formula; space group; system; theory; remark; result; measured
VHfO4; No. 65; -; HSEsol; -; highest spin moment of any atom 0.818 Bohr magnetons; -
GaAuLi2; No. 216; (1 1 0) surface, 4.4 Å film; WC; -; WF 3.1 eV; -
alpha-Ga2O3; R-3c; (0001) surface, 9.1 Å film; HSE06@PBE; -; conduction band minimum below the vacuum level 3.9 eV; Ga2O3 (β): electron affinity = 4 eV (bulk)
chalcopyrite ZnGeAs2; -; (1 1 0) surface, 6.1 Å film; GGA-PBE; -; "average distance from each atom to its closest neighbor 2.441 angstrom; distance between the top and bottom atomic planes of the slab 4.714 angstrom; closest atom–atom distance 2.372 angstrom"; -
Sn3Ag5Pd2Co2; No. 156; -; DFT-LDA; doubtful: it includes the strain energy of another functional's geometry; mixing enthalpy with respect to P3m1 Co4Ag5Sn3 and P3m1 Pd4Ag5Sn3 14.84 meV/atom; -
Zr2Ti2GaAl3; P2/m; -; AM05; doubtful: it includes the strain energy of another functional's geometry; formation enthalpy -0.4 eV/atom; -
AgTi3; No. 194; -; EAM (force field); -; volume per atom 18 Å3/atom; AgTi3 (P4/mmm): volume = 17.31 Å³/atom (diffraction)
HfZr; P-6m2; -; GGA-PBEsol; -; "unit-cell parameter a 3.174 angstrom; cell length c 5.055 angstrom"; -